{"compound": "Np3Ir2Ga9", "space_group": "C2/m, No. 12", "method": "r2SCAN meta-GGA", "largest atomic magnetic moment [Bohr magnetons]": 3.69, "magnetisation μ_0M [T]": 0.00, "magnitude of the spin polarization at the Fermi level [%]": 0.0, "energy advantage of parallel spin alignment over the best alternative arrangement [meV per magnetic atom]": -13}
{"compound": "KMoS2", "space_group": "P2/c, No. 13", "method": "r2SCAN meta-GGA", "largest atomic magnetic moment [Bohr magnetons]": 1.90, "magnetisation μ_0M [T]": 0.00}
{"compound": "CaCu3Ni4O12", "space_group": "Im-3, No. 204", "method": "r2SCAN meta-GGA", "largest atomic magnetic moment [Bohr magnetons]": 0.75, "magnetisation μ_0M [T]": 0.19, "magnitude of the spin polarization at the Fermi level [%]": 100, "energy advantage of parallel spin alignment over the best alternative arrangement [meV per magnetic atom]": 54}
{"compound": "Co2Ni3Ga6", "space_group": "P4/mmm, No. 123", "method": "r2SCAN meta-GGA", "largest atomic magnetic moment [Bohr magnetons]": 1.01, "magnetisation μ_0M [T]": 0.00, "magnitude of the spin polarization at the Fermi level [%]": 0.0, "energy advantage of parallel spin alignment over the best alternative arrangement [meV per magnetic atom]": -21.8}
{"compound": "chromium(IV) fluoride (CrF4)", "space_group": "C2, No. 5", "method": "r²SCAN+U", "largest atomic magnetic moment [Bohr magnetons]": 1.59, "magnetisation μ_0M [T]": 0.00, "energy advantage of parallel spin alignment over the best alternative arrangement [meV per magnetic atom]": -2}
{"compound": "LiCo(SO4)2", "space_group": "C2/m", "method": "PBE+U", "largest atomic magnetic moment [Bohr magnetons]": 2.88, "magnetisation μ_0M [T]": 0.00, "energy advantage of parallel spin alignment over the best alternative arrangement [meV per magnetic atom]": -29}
{"compound": "YbUN2", "space_group": "I4_1/amd, No. 141", "method": "r2SCAN meta-GGA", "largest atomic magnetic moment [Bohr magnetons]": 1.35, "magnetisation μ_0M [T]": 0.00, "magnitude of the spin polarization at the Fermi level [%]": 0.0, "energy advantage of parallel spin alignment over the best alternative arrangement [meV per magnetic atom]": -14}
{"compound": "CrRh2VO6", "space_group": "Pc, No. 7", "method": "r²SCAN+U", "largest atomic magnetic moment [Bohr magnetons]": 2.43, "magnetisation μ_0M [T]": 0.57, "energy advantage of parallel spin alignment over the best alternative arrangement [meV per magnetic atom]": 5}
{"compound": "Rb2NaMnO4", "space_group": "P2_1/m, No. 11", "method": "DFT (PBE)", "largest atomic magnetic moment [Bohr magnetons]": 1.37, "magnetisation μ_0M [T]": 0.00, "energy advantage of parallel spin alignment over the best alternative arrangement [meV per magnetic atom]": 0.0}
{"compound": "ZrTiSb", "space_group": "I4/mmm, No. 139", "method": "r2SCAN meta-GGA", "largest atomic magnetic moment [Bohr magnetons]": 0.12, "magnitude of the spin polarization at the Fermi level [%]": 14}
{"compound": "iron distannide (FeSn2)", "space_group": "I4/mcm, No. 140", "method": "DFT (PBE)", "largest atomic magnetic moment [Bohr magnetons]": 1.93, "magnetisation μ_0M [T]": 0.00, "magnitude of the spin polarization at the Fermi level [%]": 0.0, "energy advantage of parallel spin alignment over the best alternative arrangement [meV per magnetic atom]": -41, "measured": "ordered moment = 1.7 μB (for Fe, at 5 K)"}
{"compound": "CsCrVF6", "space_group": "Imma, No. 74", "method": "r²SCAN+U", "largest atomic magnetic moment [Bohr magnetons]": 2.50, "magnetisation μ_0M [T]": 0.49, "magnitude of the spin polarization at the Fermi level [%]": 100, "energy advantage of parallel spin alignment over the best alternative arrangement [meV per magnetic atom]": 5}
{"compound": "Rb3Mn2Br7", "space_group": "I4/mmm, No. 139", "method": "r2SCAN meta-GGA", "largest atomic magnetic moment [Bohr magnetons]": 4.44, "magnetisation μ_0M [T]": 0.00, "energy advantage of parallel spin alignment over the best alternative arrangement [meV per magnetic atom]": -50}
{"compound": "V2AsCl", "space_group": "R-3m, No. 166", "method": "r2SCAN meta-GGA", "largest atomic magnetic moment [Bohr magnetons]": 2.46, "magnetisation μ_0M [T]": 0.00, "energy advantage of parallel spin alignment over the best alternative arrangement [meV per magnetic atom]": -255}
{"compound": "GdPaO4", "space_group": "I41/amd", "method": "DFT (PBE)", "largest atomic magnetic moment [Bohr magnetons]": 6.82, "magnetisation μ_0M [T]": 0.00, "energy advantage of parallel spin alignment over the best alternative arrangement [meV per magnetic atom]": -2}
{"compound": "Cr2(CN2)3", "space_group": "C2/m", "method": "DFT (PBE)", "largest atomic magnetic moment [Bohr magnetons]": 2.40, "magnetisation μ_0M [T]": 0.00, "energy advantage of parallel spin alignment over the best alternative arrangement [meV per magnetic atom]": -21.2}